Q: What does r2SCAN give for the (201) surface of ScCoSi [Pnma]?
A: The work function is 3.83 eV.

Task: estimate the r2SCAN result for Zn3W3O8 [R3m].
Answer: formation energy -1.77 eV/atom

Task: estimate the HSE06 result for In8Ga6AlMoF32 [P1].
Answer: theoretical band gap 2.95 eV

Q: What does r2SCAN give for ordered In0.8Al0.2N [I-4]?
A: The theoretical least direct gap is 0.63 eV.

Q: What does r2SCAN+rVV10 give for CoTaTe4 [Pmn21]?
A: The density is 8.14 g/cm³, the energy above competing phases is 9 meV/atom, the cohesive energy is 4.19 eV/atom and the states at Fermi level is 0.14 per eV per atom.

Task: estimate the r2SCAN result for MgSe2 [Pnnm].
Answer: volume 23.2 Å³/atom

Q: What does r2SCAN+U+rVV10 give for LiCrF6 [P-1]?
A: The formation energy is -2.53 eV/atom.

Task: estimate the HSE06+D3 result for BiSbS3 [Pnma].
Answer: theoretical least direct gap 1.62 eV, theoretical band gap with spin-orbit coupling 1.28 eV, density 6.09 g/cm³ and energy above competing phases 2 meV/atom

Task: estimate the r2SCAN result for MnCoPdSn [F-43m].
Answer: density 9.26 g/cm³, energy above competing phases 46 meV/atom, cohesive energy 4.13 eV/atom and states at Fermi level 0.24 per eV per atom

Task: estimate the optB86b-vdW result for a (001)-oriented surface of Zr3Te2 [I4/mmm].
Answer: work function 4.29 eV

Task: estimate the r2SCAN+rVV10 result for a (0001)-oriented surface of ordered Cs0.5K0.5C4 [P-3m1].
Answer: surface energy 0.13 J/m2

Task: estimate the r2SCAN+rVV10 result for Pd29Se4 [P4mm] (remark: the magnetic order is undecided).
Answer: largest atomic moment 0.46 μB, magnetisation 0.16 T, size of the spin polarisation at Fermi level 53 % and lead of parallel spins over the best other order 0.0 meV per magnetic atom

Q: What does r2SCAN give for RbHf5N6 [R-3m]?
A: The bulk modulus is 192 GPa.

Task: estimate the HSE06, as a correction to r2SCAN+rVV10 result for the (10-2) surface of Bi2Cr5O18 [P1] (remark: from the mean of two faces 0.3 eV apart).
Answer: ionisation energy by HSE06 8.37 eV and electron affinity by HSE06 at the most stable face 5.35 eV

Q: What does r2SCAN give for a (110)-oriented surface of BaNbF7 [Pa-3]?
A: The ionization potential is 9.01 eV.

Task: estimate the r2SCAN result for YGa2 [I41/amd].
Answer: formation energy -0.76 eV/atom
In experiments on YGa2 (P6/mmm), the formation enthalpy is -204.3 kJ/mol, or -0.7058 eV/atom (powder, high-temperature direct synthesis calorimetry).

Task: estimate the r2SCAN+rVV10 result for Zn3SbTe2 [Cmc21].
Answer: bulk modulus 51 GPa

Task: estimate the r2SCAN result for NiPdAl2 [P4/mmm].
Answer: bulk modulus 174 GPa

Q: What does the study of doping limits (r2SCAN+rVV10, against HSE06's band edges) give for CaTbAlTe4 [Pnma]?
A: The p-type doping limit above the valence-band top is 0.83 eV, the n-type doping limit below the conduction-band bottom is 0.65 eV and the lower doping limit is 0.65 eV.

Q: What does r2SCAN give for La2YThN4 [Imma]?
A: The density is 7.88 g/cm³, the energy above competing phases is 25 meV/atom, the cohesive energy is 6.35 eV/atom and the states at Fermi level is 0.19 per eV per atom.

Q: What does r2SCAN give for Na4YSb3Te8 [P4332]?
A: The magnetic moment is 0.00 μB/atom.

Task: estimate the r2SCAN result for HfTaC [Pnma].
Answer: volume 14.9 Å³/atom

Q: What does r2SCAN give for a (100)-oriented surface of Sr5LaV2O7N3 [P21]?
A: The adsorption energy of whole H2 in r2SCAN is -0.13 eV.

Task: estimate the r2SCAN+rVV10 result for NbMo2O8 [C2/m].
Answer: formation energy -2.29 eV/atom

Task: estimate the r2SCAN+rVV10 result for Rb2Ba3Ag18 [R-3m].
Answer: mean surface energy of the equilibrium shape 0.34 J/m², share of the equilibrium shape on its main form of face 69 %, flatness of the equilibrium shape 4.09, elongation of the equilibrium shape 1, sphericity of the equilibrium shape 0.66 and formation energy of a 5 nm particle 0.019 eV per atom

Q: What does HSE06+D3 give for AlTe [R3m]?
A: The formation energy is -0.39 eV/atom.

Task: estimate the r2SCAN result for skutterudite LaRu4As12.
Answer: formation energy -0.56 eV/atom

Task: estimate the LDA result for La3RuIr2In3 [P-62m].
Answer: density 10.52 g/cm³ and states at Fermi level 0.79 per eV per atom

Q: What does r2SCAN give for BaSrC3 [C2/m]?
A: The density is 4.58 g/cm³, the energy above competing phases is 10 meV/atom and the cohesive energy is 5.48 eV/atom.

Task: estimate the r2SCAN+D4 result for Sc2S3 [R-3m] (element: S).
Answer: energy of a vacancy of S in a face 4.23 eV

Q: What does r2SCAN give for TlBa2Ga3Te2Se6 [P2/m]?
A: The magnetic moment is 0.00 μB/atom.

Task: estimate the r2SCAN+rVV10 result for Li5SbTe [I41md].
Answer: volume 19.8 Å³/atom